Calculated properties

## ZnSnSb2 in I-42d
PET-OMAD-S (machine-learned potential) results
compression modulus: 44 GPa
observed: bulk modulus 52.6 GPa (polycrystal, from pulse-echo speeds of sound extrapolated to zero porosity)